First-principles data

crystal  space group  system  method  remark  result  experimental value
Cd4AlZn7S12  P3m1  middle pair  DFT (LDA)  doubtful: it includes the strain energy of another functional's geometry  interaction energy of the pair (negative for attraction) 0.119 eV  -
InSbO3  R3m  (11-20) facet, 8.9 Å film  DFT (r2SCAN)  -  ionization potential 7.2 eV  -
ordered MgAg2Sn0.5Ge0.5Se4  C2  -  PET-MAD-S 1.6 (machine-learned potential)  -  volume 27 Å³ per atom  -
Zr4AsSe2S3  C2/m  -  hybrid DFT (HSE06)  doubtful: it includes the strain energy of another functional's geometry  energy of mixing from Zr4AsSe5 and Zr4AsS5 in the C2/m structure -6.253 meV/atom  -
rocksaline MoMgN2  -  Cl(N), 1 in 16  DFT (r2SCAN)  -  lattice constant a 2.940 Å; lattice constant c 10.74 Å; mean distance from the doped site to its 6 nearest neighbours 2.343 Å; change in volume per atom 4.218 %  -
LaGeI  P-3m1  atomically thin sheet, 2 layers  HSE06+D3(BJ)  doubtful  work function 4.2 eV  -
ilmenite-type SnCaO3  -  -  hybrid DFT (HSE06)  -  computed widest gap near the Fermi level 4.861 eV; computed gap between filled and empty levels 4.861 eV  band gap 4.4 eV (powder, optical absorption)
LaTeO4F  C2/m  (110) facet, 11.8 Å film  r2SCAN+D3(BJ)-ATM  -  electron affinity 5.2 eV  -